Calculated properties

[GW (G0W0@PBE)] cubic GaAs, +1% isotropic strain within the (110) plane: computed VBM–CBM gap = 0.79 eV [experiment: unstrained GaAs (zincblende, F-43m): band gap = 1.43 eV]
[HSE06@PBE] Al₃PAs₂ (space group P3m1), +1% isotropic strain within the (112̄0) plane: computed minimum direct band gap = 2.594 eV
[r2SCAN meta-GGA] Cs₂LiV₃F₁₂ (space group R3̄m): largest local magnetic moment (spin contribution) = 1.890 μ_B
[DFT (PBE)] CdZn3S2Se2 (space group Cmm2), +1.6% biaxial strain in the (100) plane: lattice parameter a = 7.947 Å, b lattice parameter = 8.214 Å, length of lattice vector c = 5.793 Å, theoretical density = 4.661 g/cm^3, average nearest-neighbour interatomic distance = 2.446 Å, distance from zinc to the closest atom in its first coordination shell = 2.399 Å
[HSE06@PBE] BiSbSe₂Te, 2D sheet: EA = 4.62 eV
[PET-OMAD-S (machine-learned potential)] PtCoOSe (space group R3m): cell volume per atom = 13.3 Å³/atom
[DFT-LDA] alpha-SnCN₂H₅I₃ (space group Amm2) (remark: doubtful: the gap is so narrow that the bands may be inverted): conduction-band effective mass = 0.11 m_e
[r2SCAN meta-GGA] HfPtSi2 (space group Pmc21), -3.6% biaxial strain in the (010) plane: longest Pt bond length in the first coordination shell = 2.559 Å, out-of-plane strain normal to (010) = 3.611 %
[r2SCAN meta-GGA] ZrTaSi₄ (space group C2/m): formation energy from the elements = -0.44 eV per atom
[vdW-DF] ScAlO₃ (space group R32), ε_[0001] = +1%, uniaxial (remark: doubtful): orientationally averaged effective hole mass (harmonic average) = 1.808 m_e
[DFT-LDA] Cs₂SnPbCl₆ (space group P4/mmm): cell volume per atom = 32.5 Å³/atom
[DFT-LDA] zinc blende ZnSe (remark: without LO-TO splitting): ω_max(Γ) = 227 cm^-1 [experiment: highest zone-centre phonon = 205 cm⁻¹ (zinc blende, powder, 300 K, Raman scattering)]
[r2SCAN meta-GGA] InGaSe₃ (space group R32): DOS within ~0.2 eV of E_F = 0.121 states/eV per atom, polycrystalline shear modulus in the Voigt-Reuss-Hill approximation = 19.91 GPa, VRH-averaged elastic modulus E = 54.58 GPa, elastic constant C11 = 109.3 GPa, elastic constant C12 = 66.06 GPa, elastic constant C13 = 42.99 GPa
[PET-OMat-S (machine-learned potential)] HfZrO₄ (space group P4/mmm): cell volume per atom = 11.0 Å³/atom
[DFT (PBEsol)] ZrTaNb₂N₄ (space group P4/mmm), with the lattice vectors of TiTaNb₂N₄: average nearest-neighbour interatomic distance = 2.151 Å, avg. NN distance at the Zr site (6 neighbors) = 2.182 Å
[DFT (PBE)] Co₂Si (space group Fm3̄m), ferromagnetic (001) planes stacked antiferromagnetically: largest local magnetic moment (spin contribution) = 0.000 μ_B, energy relative to the ferromagnetically initialized state = 2.44 meV per Co atom
[PBE+U] EuGe₄Si₂ (space group Cmcm): net magnetic moment μ = 1.02 μ_B/atom
[DFT (PBEsol)] 21R-SiC, ε_[0001] = +3%, uniaxial: cell volume per atom = 10.6 Å³/atom [experiment: unstrained SiC (P3m1): volume = 10.34 Å³/atom (diffraction)]
[HSE06@PBE] SnGeSb₄Te₈ (space group P2/m), ε_[100] = -1.5%, uniaxial (remark: doubtful: the step to a band edge, which was taken from another method's bands, may not hold here): computed minimum direct band gap = 0.422 eV
[DFT (PBE)] zinc blende InN, (001)-plane biaxial strain: -2.4%, cell clamped out of plane: E_strain = 16.18 meV atom⁻¹, avg. in-plane stress (+ = tension) = -6.950 GPa
[DFT-LDA] PbSn3O4 (space group Cm): formation energy from the elements = -1.40 eV per atom
[PET-OMat-S+D3(BJ) (machine-learned potential)] ZrSn₄S₈Se₂ (space group P3m1), +1% isotropic strain within the (0001) plane: E_strain = 2.115 meV atom⁻¹, avg. in-plane stress (+ = tension) = 1.425 GPa
[DFT (PBEsol)] Sr₃Hf₂TaO₉ (space group P3̄m1): DOS within ~0.4 eV of E_F = 0.175 states/eV per atom
[DFT (PBE)] alpha-Mg3Bi2 (space group P-3m1) (remark: doubtful): polycrystalline shear modulus in the Voigt-Reuss-Hill approximation = 14.59 GPa, VRH-averaged elastic modulus E = 38.95 GPa, elastic constant C11 = 60.39 GPa, elastic constant C12 = 36.00 GPa, elastic constant C13 = 23.03 GPa, elastic constant C33 = 68.99 GPa [experiment: shear modulus = 13.4 GPa (resonant ultrasound spectroscopy), Young's modulus = 36 GPa (by resonant ultrasound spectroscopy)]
[PET-OMAD-S (machine-learned potential)] Ta₃SiC₄ (space group P4̄3m): lowest Γ-point phonon frequency excluding acoustic modes (imaginary reported as negative) = 128.5 cm^-1
[DFT (PBEsol)] Ba2MnVO6 (space group Pmm2), -3% biaxial strain in the (001) plane: lattice parameter a = 3.797 Å, b lattice parameter = 7.488 Å, length of lattice vector c = 4.103 Å, theoretical density = 6.783 g/cm^3, average nearest-neighbour interatomic distance = 2.023 Å, distance from manganese to the closest atom in its first coordination shell = 1.899 Å
[DFT (PBE)] Bi3V3N8 (space group Pm): lattice parameter a = 8.030 Å, b lattice parameter = 3.326 Å, length of lattice vector c = 9.221 Å, theoretical density = 6.054 g/cm^3, average nearest-neighbour interatomic distance = 1.920 Å, β (conventional cell) = 96.71 deg
[DFT (PBEsol)] CrNi₃ (space group R3̄m), -2.4% isotropic strain within the (0001) plane: DOS within ~0.2 eV of E_F = 1.460 states/eV per atom, average v_F = 2.548 10⁵ m/s, spin polarization near the Fermi level = -27.25 %, largest local magnetic moment (spin contribution) = 0.370 μ_B
[GW (G0W0@PBE)] cubic GaP: computed minimum direct band gap = 2.797 eV [experiment: smallest direct gap = 2.78 eV (E0 end point of the alloy series)]
[GFN1-xTB (tight binding)] NiCu7 (space group Cmmm): lowest Γ-point phonon frequency excluding acoustic modes (imaginary reported as negative) = 73.87 cm^-1
[DFT (PBE)] Ni₃IrGe₂Si₂ (space group I4mm), ε_[110] = -1%, uniaxial: cell volume per atom = 13.1 Å³/atom
[rev-vdW-DF2] L12 TaRh₃ (space group Pm3̄m): formation energy from the elements = -0.63 eV per atom